Calculated properties

With DFT (PBEsol), we obtain for trigonal AlCoCu$_9$Ni (P3m1) a net moment of 0.09 μB/atom.
With DFT (PBEsol), we obtain for tetragonal LaMnNSi (P4/nmm) ([001] axis strained uniaxially by -2.4%) a net moment of 0.30 μB/atom.
With MS0, we obtain for orthorhombic Gd$_2$Mn$_4$Sn$_4$Y (Immm) (remark: not the ground state) a net moment of 2.66 μB/atom.
With r2SCAN+rVV10, we obtain for rhombohedral Cr$_2$HfN$_5$Ti$_2$ (R3m) (+0.8% (0001) biaxial strain) a net moment of 0.53 μB/atom.
With WC, we obtain for orthorhombic Cr$_2$N$_4$TaTi (Pmm2) (P = 4.5 GPa) a net moment of 0.48 μB/atom.
With DFT-LDA, we obtain for URh2Si2 (P4/nmm) a net moment of 0.18 μB/atom.
With DFT (PBEsol), we obtain for tetragonal AsLiMn (P4/nmm) (+1% (100) biaxial strain) a net moment of 0.00 μB/atom.
With TASK, we obtain for tetragonal Ruddlesden–Popper Ca$_3$Mn$_2$O$_7$ (remark: not the ground state) a net moment of 0.50 μB/atom.
With SCAN, we obtain for cubic NiO$_6$SrTaY (F-43m) a net moment of 0.20 μB/atom.
Calculations on Zr2Fe2GeSb (I-42d) with DFT (PBEsol) yield a net moment of 0.50 μB/atom.
With r2SCAN meta-GGA, we obtain for hexagonal FeNi$_5$ (P-62m) (lattice parameters set to PdNi$_5$ values) a net moment of 1.07 μB/atom.
With DFT-LDA, we obtain for monoclinic F$_2$MnS$_6$ (C2/m) a net moment of 0.56 μB/atom.
With HISS, we obtain for tetragonal FeGa$_2$MnNi$_4$ (P4/mmm) (ε = +3% along [001], all other strain components zero) (remark: doubtful: it relaxed to a cell whose proportions differ from the given one's by over 8%) a net moment of 1.18 μB/atom.
Calculations on matlockite-type ClGdO with PBEsol+SOC yield a net moment of 2.32 μB/atom.
With HSE06 hybrid DFT, we obtain for AgMnZnAsTe4 (I-4) (on the lattice of AgLiMnAsTe4) a net moment of 0.62 μB/atom.
With r2SCAN+D3(BJ), we obtain for monoclinic S$_4$Se$_2$Sn$_2$V (Cm) (FM) a net moment of 0.11 μB/atom.
Calculations on Ca2CoAlO6 (C2/m) (on the lattice of Ca2IrAlO6) with OFR2 yield a net moment of 0.20 μB/atom.
With r2SCAN meta-GGA, we obtain for hexagonal Fe$_3$InSn$_2$ (P6/mmm) (P = 16 GPa) a net moment of 0.00 μB/atom.
Calculations on orthorhombic CuKS$_3$U (Cmcm) with DFT-LDA yield a net moment of 0.33 μB/atom.
With DFT (PBEsol), we obtain for monoclinic Cr$_3$Pd$_7$ (C2/m) (ferromagnetic (010) planes stacked antiferromagnetically) a net moment of 0.00 μB/atom.
With BLYP, we obtain for monoclinic Co$_2$CrTe$_4$ (C2/m) (lattice parameters set to CrRh$_2$Te$_4$ values) a net moment of 0.59 μB/atom.
Calculations on rhombohedral OPu (R-3m) ([1-100] axis strained uniaxially by +1.6%) with r2SCAN meta-GGA yield a net moment of 0.00 μB/atom.
With r2SCAN meta-GGA, we obtain for tetragonal B$_2$Fe$_5$Si (I4/mcm) (P = 3 GPa) a net moment of 1.32 μB/atom. Measurements on B2Fe5Si (I4/mcm) find a net moment of 1.13 μB/atom (at 5 K, from the magnetisation in 5 T, on a polycrystal).
Calculations on monoclinic B$_2$Ba$_2$MnO$_6$ (C2/m) (ferromagnetic (010) planes stacked antiferromagnetically) with DFT (PBEsol) yield a net moment of 0.00 μB/atom.